1. PtS (space group P42/mmc): PET-MAD-S 1.6 (machine-learned potential) average volume per atom 18.6 Å³/atom; vs observed: volume 18.36 Å³/atom (diffraction)
2. BN (space group F-43m), +2% biaxial strain in the (111) plane: DFT (PBEsol) hole effective mass (harmonic mean over directions) 0.563 m₀, modulus of rigidity (Hill average) 362.2 GPa, modulus of elasticity (Hill average) 799.2 GPa, strain-induced change in total energy 14.62 meV per atom, average in-plane stress (σ$_{xx}$ + σ$_{yy}$)/2 (tensile > 0) 19.35 GPa; vs observed: unstrained BN (cubic (c-BN), F-43m): shear modulus 405 GPa; unstrained BN (cubic, F-43m): Young's modulus 890 GPa (polycrystal, sintered single-phase compact)
3. zinc-blende GaP (space group F-43m), at 0.5 GPa: GW (G0W0 from PBE) calculated direct band gap 2.722 eV; vs observed: GaP (zincblende, F-43m) at ambient pressure: smallest direct gap 2.78 eV (300 K, at zone centre)
4. B$_2$NP (space group P-4m2), +4.5% uniaxial strain along [001]: rSCAN calculated band-gap energy 0.82 eV